{"compound": "Tl₅AsS₄", "space_group": "#36", "method": "DFT-PBEsol", "ρ_calc [g cm⁻³]": 7.35}
{"compound": "CsNa₂NbSe₄", "space_group": "#121", "method": "DFT-PBE", "computed energy band gap [eV]": 1.70}
{"compound": "NaTl3", "space_group": "I4/mmm", "method": "DFT (r2SCAN)", "magnetic moment per atom [μB per atom]": 0.00}
{"compound": "MnCu₂Zn", "space_group": "#225", "system": "double counting: fixed, kelvin: 600", "method": "PBEsol+DMFT at 600 K with a fixed double counting", "magnetic-ion share of the DMFT DOS at the gap edge where that share is smaller (0 if gapless or if a wide band sets the gap) [%]": 0.0}
{"compound": "Ba2ZrTiO6", "space_group": "Fm-3m", "method": "DFT (r2SCAN)", "E_form [eV/atom]": -3.50}
{"compound": "Zr2V3Ga", "space_group": "P63/mmc", "method": "DFT (r2SCAN)", "E_form [eV/atom]": -0.21}
{"compound": "sodium oxide", "space_group": "#225", "method": "hybrid DFT (HSE06)", "average volume per atom [Å^3/atom]": 13.9, "experimental value": "volume 14.25 Å³/atom (diffraction)"}
{"compound": "MnB3", "space_group": "P-6m2", "method": "DFT (r2SCAN)", "largest atom-resolved magnetic moment [μ_B]": 0.73, "J_s [T]": 0.00, "magnitude of the spin polarization at the Fermi level [%]": 0.0, "E(lowest non-FM order) − E(FM) [meV per magnetic atom]": -11}
{"compound": "Li3CuCr8Se16", "space_group": "P-4m2", "method": "DFT (r2SCAN)", "average volume per atom [Å^3/atom]": 20.5}
{"compound": "HoS₂", "space_group": "#14", "method": "DFT-PBE", "average volume per atom [Å^3/atom]": 19.9}
{"compound": "Li₄Sn₃Se₅", "space_group": "#166", "method": "HSEsol", "E_form [eV/atom]": -0.88}
{"compound": "Na₂NiFeO₄", "space_group": "#10", "method": "DFT (r2SCAN)", "largest atom-resolved magnetic moment [μ_B]": 3.84, "J_s [T]": 0.44, "magnitude of the spin polarization at the Fermi level [%]": 100, "E(lowest non-FM order) − E(FM) [meV per magnetic atom]": -41}